DFT results

formula & symmetry & system & functional & mean atomic volume [Å³ per atom] & expt. \\
\hline
K2LiP & P63/mmc & - & LAK & 27.0 & - \\
CsBiP$_2$O$_7$ & Cm, no. 8 & - & r2SCAN & 17.8 & - \\
LiSb(BF$_4$)F$_3$ & Pmn2$_1$, no. 31 & - & PBE & 16.5 & - \\
Zr-V-W compound ZrVW & Amm2, no. 38 & - & PBE & 17.6 & - \\
LiB3O5 & Cmc21 & - & r2SCAN & 7.3 & LiB3O5 (Pna21): volume 8.90 Å³/atom (293 K, diffraction) \\
sodium lutetium oxide (NaLuO$_2$) & I4$_1$/amd, no. 141 & - & r2SCAN & 12.7 & - \\
Ca$_3$Si$_8$P$_8$Cl$_6$ & C2, no. 5 & - & r²SCAN+rVV10 & 24.3 & - \\
lithium beryllium phosphate (LiBePO$_4$) & I$\bar{4}$, no. 82 & - & HSE06 & 9.9 & - \\
potassium iron oxide (K$_3$Fe$_5$O$_{10}$) & Cm, no. 8 & - & r2SCAN & 13.1 & - \\
InPO$_3$ & P$\bar{4}$3m, no. 215 & - & PBE & 29.4 & - \\
PbHgF4 & I4/mcm & - & r2SCAN & 15.9 & - \\
Nb-Mo-Au compound Nb$_2$MoAu$_2$ & I4/mmm, no. 139 & - & r2SCAN & 17.1 & - \\
strontium cadmium nitride (Sr$_2$CdN$_2$) & I4/mmm, no. 139 & non-spin-polarized & r2SCAN & 20.3 & - \\
rhombohedral Sr2CrRuO6 & R-3 & - & r²SCAN+rVV10 & 11.6 & - \\
scandium nickel aluminum silicide (Sc$_2$NiAl$_2$Si$_4$) & I4/mmm, no. 139 & - & r2SCAN & 16.4 & - \\
beta-silver gallium oxide & - & - & r2SCAN & 13.6 & volume 13.59 Å³/atom (293 K, diffraction) \\
dolomite-type MgSn(BO$_3$)$_2$ & - & - & HSE06 & 9.6 & volume 9.55 Å³/atom (diffraction) \\
Mn$_2$SeS & P$\bar{6}$m2, no. 187 & - & r2SCAN & 18.4 & - \\
KCr$_3$SiO$_8$ & Cm, no. 8 & - & PBEsol & 10.2 & - \\
HfV2S4 & C2/m & no spin & r2SCAN & 16.9 & - \\
CaSc3ZrSi5 & Ama2 & - & PBE & 19.0 & - \\
cesium gold iodide (Cs$_3$Au$_2$I) & Cmmm, no. 65 & - & r²SCAN+rVV10 & 40.5 & - \\
cryolite-type sodium hexafluorovanadate(III) & - & - & r²SCAN+U & 12.3 & volume 12.56 Å³/atom (diffraction) \\
Pb2V3O9 & P1 & - & r²SCAN+U & 13.6 & volume 13.55 Å³/atom (293 K, diffraction) \\
Lu2ZnS4 & Fd-3m & - & r2SCAN & 22.4 & - \\
Dion–Jacobson rubidium calcium tantalate & - & - & r²SCAN+rVV10 & 14.2 & volume 13.99 Å³/atom (diffraction) \\
BaBe3O4 & P6322 & - & r2SCAN & 10.8 & - \\
strontium tin tungsten oxide (Sr$_2$SnWO$_6$) & P2$_1$, no. 4 & non-spin-polarized & r²SCAN+U & 15.2 & - \\
Yb-Ir-Sn compound YbIrSn & P$\bar{6}$2m, no. 189 & - & r2SCAN & 20.8 & - \\
tetragonal lithium aluminum selenide & I-42d, tetragonal & - & HSE06 & 23.3 & - \\
Fe-Co-Ga compound Fe$_3$Co$_4$Ga & Im$\bar{3}$m, no. 229 & - & r2SCAN & 11.5 & - \\
calcium platinum silicide (CaPtSi) & P2$_1$3, no. 198 & - & PBE & 21.6 & - \\